Computed values

In experiments on AlN (F-43m), the highest zone-centre phonon is 646 cm⁻¹ (film, infrared spectroscopic ellipsometry). With r²SCAN, we obtain for AlN [R3m, No. 160] (remark: without LO-TO splitting) a maximum zone-center phonon frequency (no LO-TO splitting) of 876 1/cm.

Calculations on Ga2Al2N3Sb [Cmm2] with r²SCAN yield a mean atomic volume of 14.5 Å3/atom.

In experiments on Ga2Te5 (I4/m), the smallest direct gap is 1.36 eV (film, optical absorption corrected for scattering). With HSE06, we obtain for Ga₂Te₅ [I4/m, No. 87] a calculated Eg (direct) of 1.707 eV.

With PBEsol, we obtain for Y₂InSe [R-3m, No. 166] a ΔHf of -1.17 eV atom⁻¹.

With PBEsol, we obtain for K₅AuI₃Br [Cm, No. 8] an electron band mass of 0.92 m₀.

Calculations on Mo₂RuCu [Fm-3m, No. 225] with PBEsol yield a ΔHf of 0.43 eV atom⁻¹.

With MS0, we obtain for LuCuO2 [P63/mmc] (-1.5% biaxial strain in the (10-10) plane) a mean atomic volume of 14.4 Å3/atom.

Calculations on PdNi₂Al [P4/mmm, No. 123] (P = 7.5 GPa) with HSE12 (remark: doubtful: the cell isn't fully relaxed) yield a calculated E_gap of 0.00 eV.

With PBEsol+D3(BJ), we obtain for MgInGa₄S₈ [F-43m, No. 216] (uniaxial [111] strain of -3%, laterally clamped) an electronic density of states near the Fermi level (within about 0.4 eV) of 0.174 states/eV per atom.

With SevenNet-0+D3(BJ) (machine-learned potential), we obtain for RbNaCdSe₂ [I-4m2, No. 119] a lowest zone-centre optic mode frequency (negative when imaginary) of 44.01 1/cm.

Calculations on Si₂CGe [I-42d, No. 122] with PET-OMAD-S (machine-learned potential) yield a mean atomic volume of 14.8 Å3/atom.

Calculations on Mg₃In [P6₃/mmc, No. 194] (at the lattice parameters of Ti₃In) with r²SCAN-L yield an electronic density of states near the Fermi level (within about 0.2 eV) of 0.402 states/eV per atom.